Within r2SCAN, Al1 Mg1 Pt2(001) surface (space group P4/mmm) is found to have a γ$_{surf}$ of 1.50 J m⁻². Within r2SCAN+rVV10, Ga1 S1 Se4 Y6(10$\bar{1}$) surface (space group C2/m) is found to have a γ$_{surf}$ of 0.81 J m⁻². Within r2SCAN+rVV10, Ta2MnAl3 (space group R-3m) is found to have an average energy of a set of vacancies of 2.24 eV. Within r2SCAN, Be12 Mo1(101) surface (space group I4/mmm) is found to have a γ$_{surf}$ of 2.36 J m⁻². Within r2SCAN+rVV10, BaRh4As12 (space group Im-3) is found to have a weighted surface energy of the Wulff shape of 0.96 J m⁻², a Wulff shape flatness of 1, an elongation of the equilibrium crystal shape of 1, a degree of sphericity of the equilibrium crystal habit of 0.91 and a 5 nm particle formation energy of -0.442 eV/atom. Within r2SCANh, Cd1 Ge1 In2 N4 (space group I$\bar{4}$2m) is found to have a magnetic moment per atom of 0.00 Bohr magnetons per atom. Mn in dilute solid solution in Hf24 Mn1 Si15 (space group Imm2) was studied in r2SCAN (remark: with the Mn on Hf), where its impurity solution enthalpy equals 0.26 eV, its dissolution energy per dopant atom at saturation equals 0.71 eV, its impurity relaxation volume Ω$_{rel}$ equals -5.8 Å^3 and its E$_{b}$ (solute–vacancy) equals 0.45 eV. LaRu3B2 (space group P6/mmm) was studied in r2SCAN, where its K$_{0}$ equals 222 GPa. pyrite-type GeN$_{2}$ was studied in an optimally tuned hybrid (PBE-based, with a spin-orbit correction), where its calculated lowest direct band gap minus fundamental band gap from the optimally tuned hybrid equals 0.51 eV. Within r2SCAN+rVV10, Ag3 Sn1 Te4 (space group I$\bar{4}$2m) is found to have a V/N of 32.1 Å³/atom. Pt3Be2 (space group P-3m1) was studied in r2SCAN, where its K$_{0}$ equals 215 GPa. Within r2SCAN, the (001) surface of SrMg4Ag (space group Pmma) is found to have a workfunction of 2.73 eV. Within r2SCAN+rVV10, Ba2GaGe (space group Amm2) is found to have a calculated band gap E$_{g}$ of 0.00 eV. Within r2SCAN, Fe13 Sn3 (space group Pm$\bar{3}$m) is found to have a largest atomic magnetic moment of 2.94 Bohr magnetons, a magnetization of 1.86 T, a magnitude of the spin polarization at the Fermi level of 31 % and an energy gain of the FM state over the most stable alternative spin configuration of 108 meV per magnetic atom. Within r2SCAN, Bi2 Hf4 Ni1 (space group I4/mcm) is found to have a magnetic moment per atom of 0.00 Bohr magnetons per atom. Within r2SCAN, Li1 O4 Sc3 (space group Pm$\bar{3}$m) is found to have a magnetic moment per atom of 0.00 Bohr magnetons per atom. As on Se's site in NbSeF9 (space group R3) was studied in the study of a defect (r2SCAN+rVV10, against HSE06's band edges), where its defect formation energy at mid-gap under the most favorable growth conditions equals 0.63 eV. Within r2SCAN, Mg (space group P$\bar{6}$m2) (no spin) is found to have a formation energy per atom of 0.03 eV/atom. Ag2 Cs3 F6 (space group C2/c) was studied in HSE06, where its calculated smallest valence-to-conduction band separation at the same k-point equals 2.32 eV and its calculated fundamental gap including spin–orbit effects equals 2.28 eV. Within r2SCAN, Ca1 Ni3 Zn2 (space group Cmmm) is found to have a crystal density of 6.61 g/cm3, a formation energy ΔE$_{cp}$ relative to the most competing phases of -16 meV per atom, an E$_{coh}$ of 3.42 eV/atom and a Fermi-level density of states of 0.41 per eV per atom. Within r2SCAN, Cu4 K1 Se2(10$\bar{1}$4) surface (space group R$\bar{3}$m) is found to have a γ$_{surf}$ of 0.25 J m⁻². Within r2SCAN+rVV10, the neutral selenium vacancy (V$_\text{Se}$) in Pb2 Se4 Si1 (space group P2$_{1}$/c) (Se-rich) is found to have an E$_{f}$ of 2.19 eV. Ge2 Te3 (space group P$\bar{3}$) was studied in r2SCAN, where its V/N equals 40.3 Å³/atom. Sc5 Si3(11$\bar{2}$2) surface (space group P6$_{3}$/mcm) was studied in r2SCAN, where its workfunction equals 3.49 eV. Within r2SCAN, Rb$_{2}$NaZn$_{2}$H$_{5}$C$_{4}$O$_{14}$ (space group P2$_{1}$/c) is found to have an electronic contribution to the dielectric constant from r2SCAN of 2.51. Within r2SCAN, Ga3 Hf2 Ni1(20$\bar{1}$) surface (space group Cm) (no spin) is found to have a γ$_{surf}$ of 1.67 J m⁻². Within r2SCAN, Ni1 Si1 V6 (space group Pm$\bar{3}$) is found to have a largest atomic magnetic moment of 0.37 Bohr magnetons, a magnetization of 0.32 T, a magnitude of the spin polarization at the Fermi level of 38 % and an energy gain of the FM state over the most stable alternative spin configuration of 12 meV per magnetic atom. Y2Cr2O7 (space group Fd-3m) was studied in r2SCAN, where its V/N equals 11.2 Å³/atom. Within HSE06, Mg1 S4 Zn3 (space group P$\bar{4}$3m) is found to have a calculated smallest valence-to-conduction band separation at the same k-point of 3.57 eV. Experiment gives Zn0.75Mg0.25S (alloy, P63mc) a band gap of 3.95 eV (film, 300 K, optical transmission). Within r2SCAN+rVV10, a neutral Se vacancy in Cd5Se4S (space group P3m1) (Se-rich) is found to have an E$_{f}$ of 2.87 eV. Ba8AuSb5 (space group I-4) was studied in G0W0 with spin-orbit coupling, where its calculated band gap E$_{g}$ equals 1.02 eV. Ga2 Ta1(131) surface (space group Cmcm) was studied in r2SCAN, where its workfunction equals 4.40 eV.